DFT results

[SevenNet-l3i5 (machine-learned potential)] GeSi₂N₄ [#74], (001) biaxial strain, ε = +0.8%: mean atomic volume = 9.1 Å^3/atom
[DFT (PBE)] CdHg₂ZnTe₄ [#25], [001] axis strained uniaxially by +1.2%: mean atomic volume = 34.9 Å^3/atom
[PET-OMAD-S (machine-learned potential)] HfMo₅N₆ [#12]: mean atomic volume = 10.1 Å^3/atom
[DFT (PBE)] alpha-nickel monosulfide, [11̄00] axis strained uniaxially by -0.75%: mean atomic volume = 13.4 Å^3/atom; vs measured: unstrained NiS (P63/mmc): volume 13.60 Å³/atom (diffraction)